Computed values

We ran PBE+D3 on tungsten boride (WB4) [P63/mmc] and found that its E_f is -0.27 eV per atom.

We ran DFT (r2SCAN) on orthorhombic GdFeO3 and found that its bulk modulus B0 is 190 GPa. In the lab, GdFeO3 (Pnma) shows a bulk modulus of 182.9 GPa (orthorhombic perovskite, single crystal, high-pressure single-crystal X-ray diffraction).

When the Zr-Co compound Zr2Co [I4/mcm] is calculated with hybrid DFT (HSE06), the Zr spin magnetic moment ms is 0.00 Bohr magnetons and the Co spin magnetic moment ms is 1.66 Bohr magnetons.

When h-TbInO3 is calculated with DFT (LDA), the E_f is -2.89 eV per atom.

When monoclinic ZnAs2 is calculated with PBE0, the cell volume per atom is 23.6 Å3/atom. Experiment gives ZnAs2 (P21/c) a volume of 23.29 Å³/atom (diffraction).

When YAB (YAl3(BO3)4) is calculated with hybrid DFT (HSE06), the cell volume per atom is 9.0 Å3/atom. In the lab, YAl3(BO3)4 (R32) shows a volume of 9.03 Å³/atom (diffraction).

When strontium gallium oxide (SrGa2O4) [P21/c] is calculated with RPBE, the length of lattice vector a is 8.613 angstrom, the lattice parameter b is 9.230 angstrom, the c-axis length is 10.941 angstrom and the β is 94.14 degrees.

We ran vdW-DF-cx on cesium copper niobium selenide (Cs2CuNbSe4) [Fddd] and found that its length of lattice vector a is 5.761 angstrom, its lattice parameter b is 14.359 angstrom and its c-axis length is 25.139 angstrom. In experiments on it, a = 5.804, b = 14.486, c = 25.418 Å (293 K, X-ray diffraction, on the paper's own axes).

When chalcopyrite ZnSnAs2 [I-42d] is calculated with HSEsol, the calculated band gap Eg is 0.73 eV. Measurements on it find a band gap of 0.7 eV (polycrystal, thermal gap from Arrhenius slope of high-temperature conductivity).

When β-RuP4 [P-1] is calculated with PBE0, the E_f is -0.64 eV per atom.

When cubic SrTiO3 [Pm-3m] is calculated with DFT-PBEsol, the length of lattice vector a is 3.892 angstrom. Measurements on it find a = 3.9 Å (cubic).

We ran DFT (r2SCAN) on chalcopyrite CuInSe2 [I-42d] and found that its length of lattice vector a is 5.803 angstrom and its c-axis length is 11.672 angstrom. In experiments on it, a = 5.784 Å (tetragonal).

When C54 TiSi2 [Fddd] is calculated with PET-OMATPES (a learned potential that was trained on r²SCAN), at its own relaxed structure and not DFT's, the E_f is -0.51 eV per atom. Experimentally, it has a formation enthalpy of -160 kJ/mol (mass spectrometry).

When UO2 [Fm-3m] is calculated with hybrid DFT (HSE06), the E_f is -3.79 eV per atom. Experiment gives it a formation enthalpy of -259.2 kcal/mol (fcc cubic).

We ran hybrid DFT (HSE06) on orthorhombic I [Cmce] and found that its calculated direct gap Eg^dir is 2.17 eV. Experiment gives I (Cmce) a band gap of 1.3 eV.

We ran DFT (LDA) on C40 VSi2 [P6422] and found that its E_f is -0.58 eV per atom. In the lab, it shows a formation enthalpy of -125.52 kJ/mol, or -0.43364 eV/atom (298 K).